DFT results

Crystal & Symmetry & System & Functional & Volume [Å³ per atom] & measured \\
\hline
tin(II) telluride & Pnma & -0.5% uniaxial strain along [010] & rev-vdW-DF2 & 32.1 & unstrained SnTe (Fm-3m): volume 31.55 Å³/atom (diffraction) \\
rock-salt InSe & Fm-3m & at 1.5 GPa & PBEsol & 23.8 & - \\
CrO4S & C2/c & - & mBEEF & 14.1 & - \\
Pb7S2Se2Te3 & C2/m & - & PET-OMat-S (machine-learned potential) & 31.4 & - \\
GeO4W & P4/mmm & at 3 GPa & r²SCAN & 9.5 & - \\
stannite Cu2CdSiTe4 & I-42m & +2.4% biaxial strain in the (110) plane & HSE06 & 29.1 & - \\
NaO5PZr & C2/c & +3.6% biaxial strain in the (001) plane & GAM & 13.9 & - \\
yttrium fluoroselenide & C2/m & - & SevenNet-0+D3(BJ) (machine-learned potential) & 21.0 & YSeF (Pnma): volume 21.28 Å³/atom (diffraction) \\
Ir3Te4 & R-3m & -1.6% biaxial strain in the (11-20) plane & PBEsol & 22.3 & - \\
C7H3ClN2O2 & P-1 & +1.6% uniaxial strain along [010] & rVV10 & 12.1 & unstrained C7H3ClN2O2 (P-1): volume 12.91 Å³/atom (294 K, diffraction) \\
CoMnV6 & Cmmm & -0.75% biaxial strain in the (010) plane & HSE06 & 11.9 & - \\
Lu2C2N4O & C2/c & - & PET-OMAD-S (machine-learned potential) & 11.1 & - \\